Calculated properties

## CdPbSe2 (P-4m2)
GGA-PBEsol results
calculated minimum direct band gap: 1.057 eV

## CuBi2ScSe5 (P3m1)
PBE+D3(BJ) results
calculated band gap: 0.00 eV

## Cd5ZnS3Se3 (P3m1)
MACE-MPA-0 (machine-learned potential) results
E_f: -0.65 eV atom⁻¹

## LuAlN2 (I41/amd), on the lattice of YAlN2
HSE06@PBE results
calculated band gap: 2.44 eV

## WTeMoO9 (P-3m1), P-3m1 order with 100% unlike pairs
GGA-PBEsol results
relative energy vs. P3m1 ordering: 0.003 meV per atom

## HfZr3S2Se6 (Pm), +1.5% uniaxial strain along [010]
SevenNet-0+D3(BJ) (machine-learned potential) results
E(ε) − E(0): 1.344 meV per atom
uniaxial stress (+ tensile, − compressive): 1.201 GPa

## YNi2Si2 (I4/mmm), at 8 GPa
PW91 results
mean atomic volume: 14.4 Å³/atom
measured: YNi2Si2 (I4/mmm) at ambient pressure: volume = 14.97 Å³/atom (diffraction)

## MoSTe (R3m), +2.4% biaxial strain in the (0001) plane, other dimensions held
PBE+D3(BJ) results
remark: without LO-TO splitting
maximum zone-center phonon frequency (no LO-TO splitting): 398 cm^-1